- Ba₂FeSnO₆ [I4/mmm]: DFT (r2SCAN) ΔH_f -2.3 eV/atom
- NaHSO₄·H₂O [Cc]: r²SCAN+rVV10 calculated density 2.22 g/cm^3, energy relative to competing phases -1 meV atom⁻¹, cohesive energy (E_coh) 4.03 eV/atom; vs measured: density 2.1 g/cm³ (monoclinic)
- ScHfIr8 [Amm2]: DFT (r2SCAN) cell volume per atom 15 Å³/atom
- KCo₂O₄ [P2₁/m], double counting: following, kelvin: 600: PBEsol+DMFT at 600 K, paramagnetic largest long-lived local moment along one axis in paramagnetic DMFT 1.0 μ_B, largest instantaneous local magnetic moment along one axis from DMFT 1.54 μ_B
- KCu2TaS4 [Ama2]: r²SCAN+rVV10 total magnetic moment per atom 0.0 Bohr magnetons per atom
- FeCl₃ [Fddd]: r²SCAN+U+rVV10 calculated density 2.92 g/cm^3, energy relative to competing phases -73 meV atom⁻¹; vs measured: FeCl3 (R-3): density 2.898 g/cm³ (298 K)
- Fe₅SiO₈ [R3m]: r²SCAN+U total magnetic moment per atom 0.9 Bohr magnetons per atom
- LiTiTe₂ [P3̄m1]: DFT-PBE cell volume per atom 24 Å³/atom
- Li3CuO3 [P42/mnm]: hybrid DFT (HSE06) calculated E_g 2.6 eV; vs measured: Li3CuO3 (phase not stated): band gap 0.88 eV (298 K, n-type)
- LiZn₂GaO₄ [Pc]: r²SCANh calculated E_g 3.4 eV
- CsYZnTe₃ [Cmcm]: DFT-PBE ΔH_f -1.1 eV/atom
- LiBe₂(BO₃)F₂ [P2₁]: DFT (r2SCAN) calculated density 2.21 g/cm^3, energy relative to competing phases 57 meV atom⁻¹, cohesive energy (E_coh) 5.84 eV/atom
- Hf₇Ge₃O₂₀ [P1]: DFT (r2SCAN) calculated density 8.89 g/cm^3, cohesive energy (E_coh) 6.90 eV/atom
- TaNbReB [Amm2]: DFT (r2SCAN) ΔH_f -0.6 eV/atom
- FeNbO₄ [F4̄3m]: DFT-PBE calculated density 2.25 g/cm^3, cohesive energy (E_coh) 6.11 eV/atom
- Cr₂F₅ [C2/m]: r²SCAN+U cell volume per atom 15 Å³/atom; vs measured: Cr2F5 (C2/c): volume 12.85 Å³/atom (diffraction)
- RbZnAl₂P₃ [P4₂/mmc]: DFT (r2SCAN) cell volume per atom 22 Å³/atom
- ZrV2B6 [P6/mmm]: DFT-PBE rigidity modulus 234 GPa, Young modulus 543 GPa
- Na₂Be₄SiP₂ [I4/mmm]: DD-RSH-CAM calculated E_g 0.6 eV
- HfIrH [Cmcm]: DFT (r2SCAN) total magnetic moment per atom 0.0 Bohr magnetons per atom
- Ba₂AsI [R3̄m]: hybrid DFT (HSE06) calculated E_g 1.9 eV
- CsFeZnP₂ [I4̄m2]: r²SCAN linear response, Monte Carlo Néel temperature from linear-response theory 677 K
- K₂NaInP₂ [Ibam]: DFT-PBE total magnetic moment per atom 0.0 Bohr magnetons per atom
- La₂O₂Se [I4/mmm]: DFT-PBE calculated density 6.17 g/cm^3, cohesive energy (E_coh) 6.55 eV/atom
- Na₄TiS₄ [I4̄2m]: r²SCANh total magnetic moment per atom 0.0 Bohr magnetons per atom
- K₅Sb₄ [C2/m]: DFT (r2SCAN) ΔH_f -0.6 eV/atom
- LiFeS₂ [R3]: DFT (r2SCAN) cell volume per atom 24 Å³/atom
- Cs₂CoO₃ [Cmcm], element: Co: PBEsol+U+V mean Hubbard parameter U from linear-response calculations 7.30 eV, metal–ligand Hubbard ⟨V⟩ (LR) 1.81 eV, d character of the VBM (PBEsol+U+V) 6 %
- TmScTeS2 [C2/m]: hybrid DFT (HSE06) (remark: 4f levels left out) calculated E_g 2.0 eV
- Ac₄Te₅S [P2₁/m]: r²SCAN+rVV10 energy relative to competing phases 56 meV atom⁻¹
- MnNi₃H [Pm3̄m]: DFT (r2SCAN) ΔH_f -0.2 eV/atom
- Mg2V2O7 [P-31m]: DFT (r2SCAN) calculated density 2.81 g/cm^3, cohesive energy (E_coh) 5.74 eV/atom; vs measured: Mg2V2O7 (triclinic, P-1): density 3.1 g/cm³